{"compound": "Ag2 S4 Si1 Zn1", "space_group": "Pc, monoclinic", "system": "ε_[010] = +1.5%, uniaxial", "method": "HSE06", "computed direct gap E_g,dir [eV]": 3.086, "hole effective mass (harmonic mean over directions) [mₑ]": 0.866, "E(ε) − E(0) [meV per atom]": 1.052, "uniaxial stress (tension positive) [GPa]": 0.910, "expt.": "unstrained Ag2 S4 Si1 Zn1 (Pc): optical gap = 3.28 eV (at an unstated temperature, by diffuse reflectance spectroscopy)"}
{"compound": "C2H6N10O2", "space_group": "P-1, triclinic", "method": "HSE06+D3", "remark": "doubtful", "hole effective mass (harmonic mean over directions) [mₑ]": 4.041}
{"compound": "MnO (manganous oxide)", "space_group": "Cm, monoclinic", "system": "at 8 GPa", "method": "B1WC", "largest local magnetic moment (spin contribution) [μ_B]": 4.322, "expt.": "MnO (Fm-3m) at ambient pressure: ordered moment = 4.79 μB (for Mn)"}
{"compound": "Mo1 Ni3", "space_group": "P6_3/mmc, hexagonal", "method": "r2SCAN", "E_f [eV per atom]": 0.0}
{"compound": "Fe2 Si2 Th1", "space_group": "I4/mmm, tetragonal", "system": "ε_[100] = -1.2%, uniaxial", "method": "PBEsol", "computed band gap [eV]": 0.0}
{"compound": "La2 Mg1 O6 Si1", "space_group": "R-3, rhombohedral", "system": "under biaxial strain of -3.6% in the (0001) plane", "method": "vdW-DF3-opt1", "computed direct gap E_g,dir [eV]": 3.701}
{"compound": "Hf3 S1 Te5", "space_group": "P3m1, trigonal", "method": "r²SCAN+D3(BJ)", "DOS within ~0.2 eV of E_F [states/eV per atom]": 0.166}
{"compound": "Ba3 Cu6 Ge2 Si1", "space_group": "C2/m, monoclinic", "system": "ordered, space group C2/m, 67% unlike pairs", "method": "r2SCAN", "computed band gap [eV]": 0.0}
{"compound": "La1 Si2 Zn2", "space_group": "P4/mmm, tetragonal", "method": "MS2", "remark": "doubtful: it includes the strain energy of another functional's geometry", "E_f [eV per atom]": -0.3}
{"compound": "Cs2GeCl2At2", "space_group": "I4/mmm", "method": "r2SCAN", "bulk modulus K [GPa]": 15}
{"compound": "Co2 Ge1 Sb1 Zr2", "space_group": "I-42d, tetragonal", "method": "MACE-MPA-0 (machine-learned potential)", "remark": "without LO-TO splitting", "ω_max(Γ) [1/cm]": 237}
{"compound": "Pt3 S4 Se6 V2", "space_group": "P3m1, trigonal", "method": "rev-vdW-DF2", "net spin moment [Bohr magnetons per atom]": 0.2}
{"compound": "Pb3 S4 Sn1", "space_group": "Pm-3m, cubic", "method": "PBEsol", "volume [Å³ per atom]": 25}
{"compound": "Nb1 S8 Sn2 Ti1", "space_group": "P2/m, monoclinic", "method": "rev-vdW-DF2", "DOS within ~0.4 eV of E_F [states/eV per atom]": 0.319}
{"compound": "cubic antiperovskite Ca3SnO", "system": "ε_[111] = +1.5%, uniaxial", "method": "HSE12s", "computed direct gap E_g,dir [eV]": 0.412, "E(ε) − E(0) [meV per atom]": 1.912, "uniaxial stress (tension positive) [GPa]": 1.894}
{"compound": "GaSe (gallium monoselenide)", "space_group": "Pnnm, orthorhombic", "method": "LDA", "volume [Å³ per atom]": 22, "expt.": "GaSe (P63/mmc): volume = 24.13 Å³/atom (diffraction)"}
{"compound": "Au1 Cu1 I6 K2", "space_group": "I4/mmm, tetragonal", "method": "r2SCAN", "volume [Å³ per atom]": 39}
{"compound": "Ca2Pb3O8", "space_group": "C2/m", "method": "SevenNet-l3i5 (machine-learned potential)", "remark": "without LO-TO splitting", "ω_max(Γ) [1/cm]": 515}
{"compound": "Al5 Co2 Ni1 Pt2", "space_group": "Amm2, orthorhombic", "system": "ε_[010] = -1.2%, uniaxial", "method": "HSE06", "remark": "doubtful", "largest local magnetic moment (spin contribution) [μ_B]": 1.346}
{"compound": "MnB4", "space_group": "Pnnm", "system": "+0.75% uniaxial strain along [100]", "method": "PBEsol+DMFT", "largest long-lived d-shell local moment in the paramagnetic state [μ_B]": 0.448, "maximum instantaneous local moment of a d shell [μ_B]": 1.797, "quasiparticle mass renormalisation": 1.847}
{"compound": "S1 Se3 Sn5 Te1", "space_group": "I4mm, tetragonal", "method": "MACE-MPA-0 (machine-learned potential)", "volume [Å³ per atom]": 29}
{"compound": "Mg1 Pd2 Pt1", "space_group": "P4/mmm, tetragonal", "method": "HSE06", "volume [Å³ per atom]": 15}
{"compound": "Ni2Si (dinickel silicide)", "space_group": "Pnma, orthorhombic", "system": "ε_[010] = -1%, uniaxial", "method": "PBEsol", "volume [Å³ per atom]": 11, "expt.": "unstrained Ni2Si (Pnma): volume = 10.87 Å³/atom (diffraction)"}
{"compound": "B2 F2 O3 Pb1", "space_group": "P31m, trigonal", "method": "r²SCAN+rVV10", "effective mass of electrons [mₑ]": 0.96}
{"compound": "Au2 Ti1 Zn1", "space_group": "P4/mmm, tetragonal", "method": "SevenNet-l3i5 (machine-learned potential)", "c44 [GPa]": 4.51, "Voigt-Reuss-Hill Poisson ratio ν_VRH": 0.468}
{"compound": "Ni8As2P", "space_group": "C2/m", "system": "+1.6% biaxial strain in the (001) plane, other dimensions held", "method": "PBEsol", "DOS within ~0.4 eV of E_F [states/eV per atom]": 0.604, "E(ε) − E(0) [meV per atom]": 7.701, "half-trace of the in-plane stress tensor (compression negative) [GPa]": 6.533}
{"compound": "C8H18N4O6", "space_group": "P2_1/c, monoclinic", "system": "at 0.5 GPa", "method": "r²SCAN+D3(BJ)", "volume [Å³ per atom]": 8, "expt.": "C8H18N4O6 (P21/c) at ambient pressure: volume = 8.67 Å³/atom (100 K, diffraction)"}
{"compound": "cotunnite (lead dichloride)", "space_group": "Pnma, orthorhombic", "system": "shear strain of +0.75% between the [010] and [100] directions", "method": "GLLB-SC", "effective mass of electrons [mₑ]": 0.96}
{"compound": "Hg2 Mg2 S1 Se3", "space_group": "R3m, rhombohedral", "method": "EV93", "hole effective mass (harmonic mean over directions) [mₑ]": 0.256}
{"compound": "VPt3", "space_group": "Pm-3m", "method": "SOGGA", "c12 [GPa]": 223.7, "c44 [GPa]": 165.1, "largest local magnetic moment (spin contribution) [μ_B]": 1.377, "Voigt-Reuss-Hill Poisson ratio ν_VRH": 0.301, "polycrystalline longitudinal sound velocity [km s⁻¹]": 4.991, "shear sound speed (polycrystalline) [km s⁻¹]": 2.662, "expt.": "VPt3 (phase not stated): ordered moment = 1 μB (for V, 1.7 K, atomically ordered)"}
{"compound": "Al2 Fe1 Rh1", "space_group": "P4/mmm, tetragonal", "system": "lattice fixed to that of FeCoAl2", "method": "SevenNet-0 (machine-learned potential)", "shear modulus (VRH average) [GPa]": 85.76, "VRH-averaged elastic modulus E [GPa]": 235.9, "c11 [GPa]": 370.5, "c12 [GPa]": 294.5, "c13 [GPa]": 283.3, "c33 [GPa]": 377.6}
{"compound": "Au1 La2 Pt1", "space_group": "Pmc2_1, orthorhombic", "method": "HSE06", "remark": "doubtful: it includes the strain energy of another functional's geometry", "E_f [eV per atom]": -1.1}